DFT results

- titanium monoxide (TiO) in #189: DFT (LDA) volume 9.8 Å³ per atom [measured: TiO (Fm-3m): volume = 9.11 Å³/atom (diffraction)]
- LuSc$_2$TaO$_7$ in #20: MACE-MPA-0 (machine-learned potential) volume 12.0 Å³ per atom
- Pd$_2$SeS$_3$ in #7: DFT-PBEsol volume 19.2 Å³ per atom
- GeSiO$_4$ in #109: rigid-ion Morse (force field) volume 8.9 Å³ per atom
- Si$_3$Ge$_5$ in #215: DFT-PBEsol volume 21.8 Å³ per atom
- cuprite cuprous oxide: PET-OMAD-S (machine-learned potential) volume 12.6 Å³ per atom [measured: volume = 12.96 Å³/atom (diffraction)]
- zinc-blende aluminum arsenide: vdW-DF-C09 volume 23.4 Å³ per atom [measured: volume = 22.67 Å³/atom (diffraction)]
- Ta$_2$VCN$_2$ in #38: MACE-MPA-0 (machine-learned potential) volume 11.1 Å³ per atom